With r2SCAN-L, we obtain for Co8Fe4Si3Sn (Pm-3m) a formation energy of -0.2 eV/atom.
With PET-OMat-S (machine-learned potential), we obtain for GeRe (P2_13) a formation energy of 0.1 eV/atom.
Calculations on Ag7Au2 (I4/mmm) with r2SCAN yield a formation energy of 0.0 eV/atom.
Calculations on MnInAsSe (R3m) with SevenNet-0 (machine-learned potential) (remark: not the ground state) yield a formation energy of -0.3 eV/atom.
Calculations on BaPd2S4 (P2_1/m) with PBEsol yield a formation energy of -0.9 eV/atom.
Calculations on BiHfPd (P-62m) with PET-OMat-S (machine-learned potential) yield a formation energy of -0.2 eV/atom.
With LDA, we obtain for C10H6As4Se4 (Fmmm) (remark: doubtful: it includes the strain energy of another functional's geometry) a formation energy of 0.4 eV/atom.
Calculations on spinel Co3Se4 with PET-OMat-S (machine-learned potential) yield a formation energy of -0.3 eV/atom. In experiments on Co0.75Se (alloy), the formation enthalpy is -54.5 kJ/mol (298.15 K, recalculated from high-temperature measurements).
With r2SCAN, we obtain for Br2ILi (R-3m) a formation energy of -1.0 eV/atom.
Calculations on Li2MoNa2O4 (C2/m) with HSE06 (remark: doubtful: it includes the strain energy of another functional's geometry) yield a formation energy of -1.8 eV/atom.
Calculations on CdHg3PbSe5 (Imm2) with PET-MAD-S 1.6 (machine-learned potential) yield a formation energy of -0.4 eV/atom.
With PBEsol, we obtain for Cu2Ge (Pnma) a formation energy of 0.0 eV/atom.
With BEEF-vdW, we obtain for Ge3PdSr (I4mm) a formation energy of -0.5 eV/atom.
With PBEsol, we obtain for CoHf6Se2 (P-62m) a formation energy of -0.7 eV/atom.
With HSE06, we obtain for AgAu2CoIn2 (R3m) (remark: doubtful: it includes the strain energy of another functional's geometry) a formation energy of 0.0 eV/atom.
Calculations on Bi2O4Sr3Te2 (R-3m) with MACE-MPA-0+D3(BJ) (machine-learned potential) yield a formation energy of -1.8 eV/atom.
With LDA, we obtain for IrCu (Pm-3m) a formation energy of 0.3 eV/atom.
Calculations on CoGa3Ge2Sc3 (P-62m) with LDA (remark: doubtful: it includes the strain energy of another functional's geometry) yield a formation energy of -0.8 eV/atom.
With PET-OMat-S (machine-learned potential), we obtain for MgNa2S4Sn (I-4) (remark: doubtful: it relaxed to a cell whose proportions differ from the given one's by over 8%) a formation energy of -1.0 eV/atom.
Calculations on HfSSe5Sn2 (Cm) with r2SCAN+rVV10 (remark: doubtful: it includes the strain energy of another functional's geometry) yield a formation energy of -0.8 eV/atom.
With rVV10, we obtain for Ta4ReTe10 (Cm) a formation energy of -0.2 eV/atom.
Calculations on TiWO5 (C2/c) with HSE06 (remark: doubtful: it includes the strain energy of another functional's geometry) yield a formation energy of -2.5 eV/atom.
With LDA, we obtain for GeLi3 (Fm-3m) a formation energy of -0.4 eV/atom.
Calculations on C4Hf5N (Immm) with r2SCAN+D3(BJ)-ATM yield a formation energy of -1.4 eV/atom.
With PBEsol, we obtain for Au2AgCu2In2 (C2/m) a formation energy of -0.1 eV/atom.
Calculations on C3Mg2 (Pnnm) with PBEsol+D3 yield a formation energy of 0.3 eV/atom. In the lab, it shows a formation enthalpy of 79.5 kJ/mol (quoted from the NIST-JANAF tables).
With HSE06, we obtain for F5GaMg (P-1) a formation energy of -3.0 eV/atom.
With PBEsol, we obtain for Cu3In3Ni4 (P2/m) a formation energy of 0.1 eV/atom.
Calculations on Pt2Se5TeV (P3m1) with r2SCAN+rVV10 yield a formation energy of -0.5 eV/atom.
With PET-OMAD-S (machine-learned potential), we obtain for Pb2YZn (P4/nmm) a formation energy of -0.3 eV/atom.
Calculations on Ag2RaSiTe4 (I222) with SCAN (remark: doubtful: it includes the strain energy of another functional's geometry) yield a formation energy of -0.6 eV/atom.
Calculations on Ga4Ta3 (Immm) with r2SCAN (remark: doubtful: it includes the strain energy of another functional's geometry) yield a formation energy of -0.1 eV/atom.